Computed values

Q: What does DFT-PBEsol give for Pd5AgTe [P4/mmm]?
A: The bulk modulus B is 157 GPa.

Task: estimate the DFT-PBEsol result for the rubidium yttrium telluride RbYTe₂ [R3̄m].
Answer: bulk modulus B 30 GPa

Task: estimate the PET-OMAD-S (machine-learned potential) result for the calcium strontium antimonide CaSrSb [I4/mmm].
Answer: bulk modulus B 30 GPa

Q: What does HSE06+D3(BJ) give for ordered In₀.₂₅Al₀.₇₅Te₀.₂₅Se₀.₇₅ [Cm]?
A: The bulk modulus B is 33 GPa.

Task: estimate the DFT-PBEsol result for GaYCO [R3̄m].
Answer: bulk modulus B 157 GPa

Q: What does DFT-PBEsol give for ordered Sn₀.₅Ge₀.₂₅Si₀.₂₅O₂ [Cmm2]?
A: The bulk modulus B is 217 GPa.

Task: estimate the DFT (LDA) result for Pb₃Ge₂Sn [Imm2].
Answer: bulk modulus B 44 GPa

Task: estimate the HSEsol result for MgYAgAu intermetallic [I4/mmm].
Answer: bulk modulus B 79 GPa

Task: estimate the DFT-PBEsol result for Li₂RbSeCl [I4mm].
Answer: bulk modulus B 17 GPa

Task: estimate the DFT-PBEsol result for Ga2SeTe2 [Imm2].
Answer: bulk modulus B 27 GPa
As measured, Ga2SeTe2 (defect zincblende, periodic 2D vacancy structures, F-43m) has a bulk modulus of 45 GPa (powder, 300 K, high-pressure X-ray diffraction in diamond anvil cell).

Task: estimate the DFT-PBEsol result for the molybdenum aluminum tin carbide Mo₄AlSnC₂ [P6̄m2].
Answer: bulk modulus B 197 GPa

Q: What does GFN1-xTB (tight binding) give for ordered In₀.₂Ga₀.₈N [R3m]?
A: The bulk modulus B is 94 GPa.

Task: estimate the MACE-MPA-0 (machine-learned potential) result for RhZn₂In intermetallic [I4̄m2].
Answer: bulk modulus B 113 GPa

Task: estimate the rVV10 result for the titanium tin sulfide TiSn₂S₆ [P3̄1m].
Answer: bulk modulus B 37 GPa

Task: estimate the MACE-MPA-0 (machine-learned potential) result for Na₂SbInTe₄ [P2/m].
Answer: bulk modulus B 25 GPa

Task: estimate the PET-OMat-S (machine-learned potential) result for Y₃IrZn₂Al₃ intermetallic [P6̄2m].
Answer: bulk modulus B 81 GPa